First-principles data

Q: What does PBE+U give for InSbNi2O6 [R3] (-3% biaxial strain in the (0001) plane, other dimensions held)?
A: The calculated VBM–CBM gap is 1.3 eV.

Task: estimate the PBEsol+U result for a 2D slab of MnI2 (manganese iodide).
Answer: calculated VBM–CBM gap 2.4 eV

Task: estimate the PBEsol result for GeSb2Se4 [I-4m2] (at a pressure of 8 GPa).
Answer: volume per atom 23 Å³ per atom

Task: estimate the PBEsol result for the Sc-Co compound ScCo2 [Fd-3m].
Answer: bulk elastic modulus 93 GPa

Q: What does LDA give for Fe3RhN [Pm-3m]?
A: The mean density of states in a window of roughly ±0.2 eV centred on E_F is 1.273 states/eV per atom, the spin polarization near E_F is -4.07 % and the largest atomic spin magnetic moment is 1.841 Bohr magnetons.

Task: estimate the PET-MAD-S 1.6 (machine-learned potential) result for Mo2ZrN3 (molybdenum zirconium nitride) [P-6m2].
Answer: bulk elastic modulus 258 GPa

Q: What does PET-OMAD-S (machine-learned potential) give for GeSi3C3Sn [R3m]?
A: The bulk elastic modulus is 138 GPa.

Task: estimate the PBEsol result for Cd6S3SeTe2 [P3m1] (+2% equibiaxial strain in (11-20)).
Answer: volume per atom 28 Å³ per atom

Task: estimate the PBE result for ZnMgSSe [Pmm2].
Answer: a 4.022 Å, b-axis lattice constant 4.056 Å, lattice constant c 5.731 Å, mass per unit volume 3.565 g/cm^3 and mean NN distance 2.436 Å

Q: What does PBEsol give for TiMo [Cmmm] (+1.2% shear strain between [100] and [010])?
A: The mean NN distance is 2.639 Å, the d_min(Ti–first shell) is 2.639 Å and the longest center-to-vertex distance in the Ti coordination polyhedron is 3.139 Å.

Task: estimate the PET-OMAD-S (machine-learned potential) result for VHfTaC3 (vanadium hafnium tantalum carbide) [P3m1].
Answer: Voigt–Reuss–Hill shear modulus 183.1 GPa, Hill-averaged Young's modulus 449.8 GPa, highest Gamma-point phonon wavenumber of the calculated cell 708.5 1/cm and total energy with respect to the P-3m1 configuration with 33% unlike-atom pairs -3.333 meV/atom

Task: estimate the PBEsol result for AlScO3 (aluminum scandium oxide) [Pm-3m].
Answer: average electron effective mass 0.59 mₑ

Q: What does r2SCAN give for ordered MgS0.6Se0.4 [R3m]?
A: The formation energy per atom is -1.6 eV atom⁻¹.

Q: What does PBE+D3(BJ) give for γ-P3N5 [Imm2] (remark: doubtful)?
A: The directionally averaged hole effective mass (harmonic mean) is 0.994 mₑ.

Task: estimate the PBE+D3(BJ) result for SnSb2O4 [R-3m].
Answer: wavenumber of the lowest-lying optical phonon at the Brillouin zone centre (negative if imaginary) -163.8 1/cm

Q: What does PBE+D3(BJ) give for TaMoS4 (tantalum molybdenum sulfide) [C2/m] (uniaxial strain ∥ [010]: +1.5%)?
A: The volume per atom is 18 Å³ per atom.

Measurements on AlRh (Pm-3m) find a formation enthalpy of -1.102 eV/atom (powder, direct synthesis calorimetry).
Task: estimate the r2SCAN result for B2 AlRh.
Answer: formation energy per atom -1.2 eV atom⁻¹

Q: What does r2SCANh give for LiVF3 [R-3]?
A: The calculated minimum vertical band gap is 4.558 eV and the largest atomic spin magnetic moment is 2.590 Bohr magnetons.

In experiments on AgBr (Fm-3m), the density is 6.477 g/cm³.
Task: estimate the PBE result for B3 AgBr.
Answer: mass per unit volume 4.966 g/cm^3, mean NN distance 2.732 Å, a 6.309 Å and mean distance between the bromine site and the 4 closest atoms 2.732 Å

Q: What does PBE give for Al2In4As3Sb3 [P3m1]?
A: The calculated VBM–CBM gap is 0.0 eV.

Task: estimate the HSE06@PBE result for CaIn2Se4 (calcium indium selenide) [I-4].
Answer: calculated VBM–CBM gap 2.2 eV

Q: What does PBE give for the Ni-Cu compound NiCu [P-6m2]?
A: The formation energy per atom is 0.0 eV atom⁻¹.

Task: estimate the PET-OMat-S (machine-learned potential) result for Hg5S2Se2Te [R3m].
Answer: formation energy per atom -0.1 eV atom⁻¹

Task: estimate the PBEsol result for MnZnSe2 (manganese zinc selenide) [R3m] (remark: not the ground state; doubtful: the gap is so narrow that the bands may be crossed or inverted).
Answer: calculated VBM–CBM gap 0.1 eV